At the DFT-PBE level, Hf2Ru3Sb2 (R3m) shows a volume of 18.4 Å³ per atom.
At the r2SCAN+rVV10 level, CsPdTlP2 (Cmcm) shows a volume of 27.3 Å³ per atom.
According to DFT-r2SCAN, Cs2TiS3 (I4mm) has a volume of 33.9 Å³ per atom.
At the DFT-r2SCAN level, tetragonal HfTcH (#123) shows a volume of 12.4 Å³ per atom.
According to r2SCAN+rVV10, monoclinic CuAl₂Ge₂As₅ (#5) has a volume of 22.1 Å³ per atom.
At the r2SCAN+rVV10 level, tetragonal Cs₂KCuO₂ (#136) shows a volume of 25.2 Å³ per atom.
At the r2SCAN+rVV10 level, monoclinic Na₂ZnGeO₄ (#7) shows a volume of 13.1 Å³ per atom. Experimentally, it has a volume of 13.26 Å³/atom (diffraction).
According to r2SCAN+rVV10, monoclinic Hg₂InSe₃I (#12) has a volume of 28.7 Å³ per atom.
According to DFT-r2SCAN, orthorhombic Ti₂MoGa (#63) has a volume of 15.6 Å³ per atom.
At the r2SCAN+rVV10 level, trigonal Li₂BaSrBi₂ (#164) shows a volume of 30.9 Å³ per atom.
At the DFT-r2SCAN level, perovskite PrCoO3 (Pnma) (no spin) shows a volume of 10.9 Å³ per atom. Measurements on PrCoO3 (Pnma) find a volume of 10.89 Å³/atom (diffraction).
At the r2SCAN+rVV10 level, monoclinic Y₂RuI₂ (#11) (non-spin-polarized) shows a volume of 30.1 Å³ per atom.
At the DFT-PBEsol level, tetragonal Ti₂O₃F (#123) shows a volume of 10.4 Å³ per atom.
At the rev-vdW-DF2 level, Bi2TeI (R-3m) shows a volume of 37.6 Å³ per atom.
At the DFT-r2SCAN level, monoclinic CuZr₃Te₆ (#11) shows a volume of 30.4 Å³ per atom.
At the optB86b-vdW level, monoclinic Pd₃W₄Se₄S₁₀ (#5) shows a volume of 20.2 Å³ per atom.